{"compound": "Sc2TaCo3", "space_group": "No. 65", "method": "r2SCAN meta-GGA", "volume [Å³ per atom]": 15}
{"compound": "Gd3GaO6", "space_group": "No. 36", "method": "r2SCAN meta-GGA", "volume [Å³ per atom]": 14, "expt.": "volume = 13.89 Å³/atom (diffraction)"}
{"compound": "CsY4BiTe4", "space_group": "R3m", "method": "r2SCAN meta-GGA", "formation energy [eV per atom]": -1.5}
{"compound": "ScTiN2", "space_group": "No. 12", "method": "phonons alone in r2SCAN, at 300 K", "mean free path of electrons at 300 K in r2SCAN, with any correction for spin-orbit coupling [nm]": 7.0, "phonon-limited resistivity at 300 K [μΩ cm]": 18.44}